Calculated properties

HSE06 hybrid DFT gives Ag2ZnSnS2Se2 (Fmm2) a volume per atom of 24.8 Å³ per atom.
r2SCAN meta-GGA gives Ca2SnO4 (Pbam) (at 3 gigapascals) a volume per atom of 12.7 Å³ per atom. Experimentally, Ca2SnO4 (Pbam) at ambient pressure has a volume of 13.02 Å³/atom (diffraction).
HSE06 hybrid DFT predicts that ordered BaTe0.75S0.25 (Pm-3m) has a volume per atom of 41.3 Å³ per atom.
MACE-MPA-0 (machine-learned potential) predicts that Zr2Co2Sn (Cmmm) has a volume per atom of 17.8 Å³ per atom.
DFT-LDA gives Ag2GaAl2 (P-3m1) a volume per atom of 17.3 Å³ per atom.
DFT (PBEsol) predicts that Mg3ZnSeTe3 (Pm) has a volume per atom of 30.1 Å³ per atom.
r2SCAN-L predicts that Bi2Pd (I4/mmm) has a volume per atom of 25.5 Å³ per atom. Measurements on it find a volume of 24.46 Å³/atom (diffraction).
r2SCAN meta-GGA gives Ba3Si5 (P-62m) a volume per atom of 28.7 Å³ per atom.